First-principles data

At the PBEsol level, Fe substituting for Rh in MgZrRuRh [F-43m] (1 in 8) (remark: doubtful) shows a net μ_spin per cell of 1.74 μB. At the LDA level, AuBa2BrS2 [R-3m] shows a CBM effective mass of 0.59 m₀. At the optB88-vdW level, Zn substituting for Pt in Hf2V3Pt [R-3m] (1 in 4) (remark: doubtful: it includes the strain energy of another functional's geometry) shows a substitution energy of 2.35 eV. According to LDA, P substituting for S in Ag2MnGeS4 [I-4] (1 in 16) has a net μ_spin per cell of 1 μB and a largest single-site spin moment (m_max) of 4.521 μB. According to r2SCAN+rVV10, Rh incorporated on the Pt sublattice (site 2 of 2) in Pt4S10Sn [P-1] (1-in-8 replacement) has a substitution energy of 0.22 eV. At the r2SCAN level, Ag6MgY [C2/m] shows an average DOS within approximately ±0.4 eV of the Fermi level of 0.366 states/eV per atom. According to mBEEF, the (110) surface of HfTiMoNi [F-43m] (6.6 Å film) (remark: doubtful: it includes the strain energy of another functional's geometry) has a surface energy σ of 2.25 J/m^2. At the r2SCAN level, CdCuMg3Si2Zn2 [Amm2] shows a ΔEf of -0.04 eV per atom. At the MACE-MPA-0 (machine-learned potential) level, Cu3MgNi2 [R-3m] shows a mean atomic volume of 12.3 Å³ per atom. At the HSE06 level, W substituting for Mo (site 1 of 2) in CaMoO4 [C2/m] (12.5% W) shows a theoretical max. energy gap near EF of 5.706 eV and a theoretical gap between the highest occupied and lowest unoccupied levels of 5.706 eV. As measured, undoped CaMoO4 (tetragonal scheelite, I41/a) has a band gap of 3.79 eV (powder, UV-vis diffuse reflectance). At the HSE06 level, the As3BGa2(100) surface [I-4m2] (7.5 Å thick film) shows an electron affinity χ of 4.23 eV. According to PET-OMat-S (machine-learned potential), Bi7In8P [Imm2] has a ΔEf of 0.07 eV per atom. According to PBEsol+DMFT, a neutral Fe-on-Pt antisite in FeNi4Pd2Pt [Pmmm] (supercell of 32 atoms) has a largest screened d-shell local moment in the paramagnetic phase of 2.791 μB and a largest instantaneous d-shell magnetic moment of 2.927 μB. According to HSE06, Ba4BiSe2 [I4_1/amd] has an average DOS within approximately ±0.4 eV of the Fermi level of 0.564 states/eV per atom. According to WC, alpha-Ta has an average DOS within approximately ±0.2 eV of the Fermi level of 1.369 states/eV per atom and a Fermi-surface average of vF of 5.899 10⁵ m/s. At the r2SCAN+SOC level, the L21 InPt2Sc(110) surface (6.9 Å thick film) (remark: doubtful) shows an average DOS within approximately ±0.2 eV of the Fermi level of 0.521 states/eV per atom. At the r2SCAN+rVV10 level, V2AlC MAX phase [P63/mmc] shows an average DOS within approximately ±0.4 eV of the Fermi level of 0.531 states/eV per atom. At the r2SCAN level, the (10-10) surface of YPtNi [P-62m] (5.9 Å film) shows an E_vac − EF of 3.43 eV. According to HSE06, the Co2Fe2Ni(100) surface [I4mm] (6.1 Å thick film) (remark: doubtful: it includes the strain energy of another functional's geometry) has a surface energy σ of 2.10 J/m^2. According to r2SCAN, the C3Hf4(11-20) surface [R-3m] (4.9 Å thick film) has an E_vac − EF of 3.37 eV. According to r2SCAN+D3(BJ)-ATM+SOC, the (11-20) surface of SrCaNI [R-3m] (3.9 Å film) (remark: doubtful: it includes the strain energy of another functional's geometry) has a surface energy σ of 0.47 J/m^2. At the HSE06@PBE level, the (001) surface of NaReO4 [I41/a] (8.7 Å film) shows an E_vac − E_VBM of 9.26 eV. At the PBEsol level, the (100) surface of Hg2SnSiAs4 [I-4] (15.0 Å film) shows a theoretical band gap of 0.45 eV. According to r2SCAN, CrF6Tl2 [P-3m1] has an average DOS within approximately ±0.2 eV of the Fermi level of 0.519 states/eV per atom, a spin polarization near the Fermi level of 100 % and a largest single-site spin moment (m_max) of 1.874 μB.